Task: estimate the r²SCAN+U result for 2H-barium nickelate [P63/mmc].
Answer: atomic volume 13.2 Å^3/atom
Measurements on BaNiO3 (P63/mmc) find a volume of 13.20 Å³/atom (diffraction).

Task: estimate the r²SCAN, Reuss's bound at 300 K result for orthorhombic BaMg$_2$Ge$_2$O$_7$ [#63].
Answer: bulk modulus in the Reuss approximation at T = 300 K from the r2SCAN meta-GGA 78.3 GPa

Task: estimate the r²SCAN+rVV10 result for cotunnite-type SrCl$_2$.
Answer: atomic volume 25.3 Å^3/atom
In the lab, SrCl2 (Fm-3m) shows a volume of 28.23 Å³/atom (diffraction).

Q: What does HSE06 give for monoclinic NaOH·H$_2$O [#9]?
A: The calculated minimum direct band gap is 6.02 eV.

Task: estimate the GW (G0W0@r²SCAN) result for Li10Zn4O9 [P42/nmc].
Answer: calculated E$_g$ 5.11 eV

Q: What does r²SCAN, from the optical spectrum give for rhombohedral sodium hafnium sulfide (NaHfS$_2$) [#166]?
A: The plasma frequency ω$_p$ of the free electrons is 4.21 eV.

Task: estimate the PBE result for orthorhombic TiVGa intermetallic [#63].
Answer: mass per unit volume 6.08 g/cc, formation energy ΔE$_{cp}$ relative to the most competing phases 42 meV/atom, cohesive energy per atom 4.70 eV/atom and total density of states (TDOS) at E$_F$ 0.91 per eV per atom

Task: estimate the r2SCAN result for hexagonal scandium molybdenum nitride (ScMoN$_2$) [#194].
Answer: atomic volume 10.4 Å^3/atom

Task: estimate the r2SCAN result for tetragonal ordered InSe$_{0.5}$S$_{0.5}$ [#123].
Answer: ΔH$_f$ -0.53 eV/atom

Q: What does r2SCAN give for monoclinic TlSeH [#11]?
A: The calculated E$_g$ is 1.08 eV.

Q: What does r²SCAN+rVV10 give for orthorhombic ThBN [#63]?
A: The mass per unit volume is 10.63 g/cc, the cohesive energy per atom is 7.22 eV/atom and the total density of states (TDOS) at E$_F$ is 0.256 per eV per atom.

Q: What does r²SCAN, for one domain at 0 K give for triclinic Mg$_5$ScAl$_7$Si$_5$N$_{18}$ [#1]?
A: The absolute c-axis piezoelectric strain coefficient d$_{33}$ is 8.7 pC/N.